{"compound": "trigonal SrZn₂N₂", "space_group": "P3̄m1, #164", "method": "G0W0 with the Wannier-Mott model (from r2SCAN)", "remark": "with the binding by the Wannier-Mott model", "calculated optical gap by G0W0 and the Bethe-Salpeter equation [eV]": 1.62, "observed": "band gap = 1.6 eV (powder)"}
{"compound": "tetragonal CsRh₅ZnP₂", "space_group": "P4/mmm, #123", "method": "r2SCAN", "volume [Å³ per atom]": 18.8}
{"compound": "anti-CdI2-type Ti2O", "space_group": "P-3m1", "method": "PBE", "density [g/cm³]": 5.02, "energy above competing phases [meV/atom]": -17, "cohesive energy [eV/atom]": 6.36, "states at Fermi level [per eV per atom]": 0.34, "observed": "density = 5 g/cm³ (hexagonal, X-ray density)"}
{"compound": "orthorhombic potassium sulfate", "space_group": "Cmcm, #63", "method": "PBE", "formation energy [eV per atom]": -1.86, "observed": "K2SO4 (orthorhombic, Pnma): formation enthalpy = -1438.5 kJ/mol, or -2.1299 eV/atom (298 K)"}
{"compound": "tetragonal UTiSi", "space_group": "P4/nmm, #129", "method": "r2SCAN+rVV10", "formation energy [eV per atom]": -0.37}
{"compound": "TlNi2Se2", "space_group": "I4/mmm", "system": "no spin", "method": "r2SCAN+rVV10", "volume [Å³ per atom]": 19.5, "observed": "TlNi2Se2 (I4/mmm): volume = 20.28 Å³/atom (diffraction)"}
{"compound": "half-Heusler TiNiPb", "space_group": "F-43m", "method": "r2SCAN", "density [g/cm³]": 9.64, "energy above competing phases [meV/atom]": -31, "cohesive energy [eV/atom]": 4.35}
{"compound": "Ba3CoNb2O9", "space_group": "P-3m1", "method": "r2SCAN+U", "volume [Å³ per atom]": 13.7}
{"compound": "orthorhombic K₂NiO₃", "space_group": "Cmcm, #63", "method": "r2SCAN+rVV10", "density [g/cm³]": 2.98, "energy above competing phases [meV/atom]": 70, "cohesive energy [eV/atom]": 3.81}
{"compound": "cubic Ba₄Cu₃SnO₉", "space_group": "Pm3̄n, #223", "method": "r2SCAN", "largest atomic moment [μB]": 0.50, "magnetisation [T]": 0.00, "lead of parallel spins over the best other order [meV per magnetic atom]": -74}
{"compound": "manganochromite (manganese chromite)", "method": "r2SCAN+U", "magnetic moment [μB per atom]": 0.14, "observed": "saturation moment per atom = 0.176 μB"}
{"compound": "monoclinic K₂VO₂(AsO₄)", "space_group": "P2₁, #4", "method": "r2SCAN", "formation energy [eV per atom]": -2.09}
{"compound": "trigonal BaMg₄CdP₄", "space_group": "P3̄m1, #164", "method": "r2SCAN", "formation energy [eV per atom]": -0.82}
{"compound": "tetragonal bismuth oxyfluoride", "space_group": "I4mm, #107", "method": "PBE", "calculated least direct gap [eV]": 1.48, "observed": "BiOF (P4/nmm): band gap = 3.64 eV (optical gap)"}
{"compound": "cubic silver chromium disulfide", "space_group": "Fd3̄m, #227", "method": "r2SCAN", "volume [Å³ per atom]": 17.3, "observed": "AgCrS2 (R3m): volume = 18.11 Å³/atom (diffraction)"}
{"compound": "tetragonal thallium gallium diselenide", "space_group": "I4/mcm, #140", "method": "HSE06", "formation energy [eV per atom]": -0.66}
{"compound": "tetragonal Ba₂YBiO₆", "space_group": "I4/m, #87", "method": "HSE06", "calculated least direct gap [eV]": 3.76}
{"compound": "LiSrInAs2", "space_group": "I-4m2", "method": "HSE06", "calculated band gap [eV]": 0.66}
{"compound": "monoclinic MoN₂Br₂", "space_group": "C2/m, #12", "method": "rev-vdW-DF2", "magnetic moment [μB per atom]": 0.00}
{"compound": "tetragonal Mg₄TlBi₃", "space_group": "P4/mmm, #123", "method": "r2SCAN", "formation energy [eV per atom]": -0.26}
{"compound": "orthorhombic Cr₃CP", "space_group": "Cmcm, #63", "method": "r2SCAN", "volume [Å³ per atom]": 11.4}
{"compound": "cubic LiMgRuSn", "space_group": "F4̄3m, #216", "method": "r2SCAN", "formation energy [eV per atom]": -0.26}
{"compound": "hexagonal Cs₃Hf₂Cl₉", "space_group": "P6₃/mmc, #194", "method": "r2SCAN+rVV10", "calculated least direct gap [eV]": 1.03}
{"compound": "monoclinic Rh₅Pt₃Ge₄", "space_group": "Pm, #6", "method": "r2SCAN", "magnetic moment [μB per atom]": 0.00}
{"compound": "cubic Ra₂UZrO₆", "space_group": "Fm3̄m, #225", "method": "r2SCAN+U", "bulk modulus [GPa]": 142}
{"compound": "tetragonal Pa₂Ru₂Sn", "space_group": "P4/mbm, #127", "method": "r2SCAN", "magnetic moment [μB per atom]": 0.00}
{"compound": "monoclinic ordered AuI₀.₅Br₀.₅", "space_group": "C2/m, #12", "method": "r2SCAN+D4", "density [g/cm³]": 8.00, "energy above competing phases [meV/atom]": 28}
{"compound": "monoclinic LiCr₂O₅", "space_group": "C2/c, #15", "method": "r2SCAN+U", "density [g/cm³]": 3.47, "energy above competing phases [meV/atom]": 95, "states at Fermi level [per eV per atom]": 0.24}
{"compound": "monoclinic SrCdSnO₄", "space_group": "P2₁/c, #14", "method": "r2SCAN", "volume [Å³ per atom]": 13.4}
{"compound": "L10 CrPt", "space_group": "P4/mmm, #123", "method": "r2SCAN", "density [g/cm³]": 14.36, "cohesive energy [eV/atom]": 5.06, "states at Fermi level [per eV per atom]": 0.55}
{"compound": "monoclinic Fe₅(PO₄)₃(OH)", "space_group": "P2₁, #4", "method": "r2SCAN+U", "remark": "the magnetic order is undecided", "magnetic moment [μB per atom]": 0.18}
{"compound": "KVF3", "space_group": "P63/mmc", "system": "transition: Néel", "method": "r2SCAN+U fit to orders, mean field", "mean-field Néel temperature by the fit to orders [K]": 502}